Computed values

* CrB-type calcium monosilicide: DFT-PBEsol lattice constant a 4.471 Å, lattice constant b 10.65 Å, lattice constant c 3.864 Å, density 2.459 g/cm³, mean distance to the nearest neighbour 2.739 Å [observed: a = 4.59, b = 10.795, c = 3.91 Å (diffraction, on the paper's own axes), density 2.39 g/cm³]
* cubic trivanadium silicide: DFT-PBEsol lattice constant a 4.649 Å, density 5.978 g/cm³, mean distance to the nearest neighbour 2.393 Å [observed: a = 4.712 Å, density 5.76 g/cm³ (A15, calculated from X-ray cell)]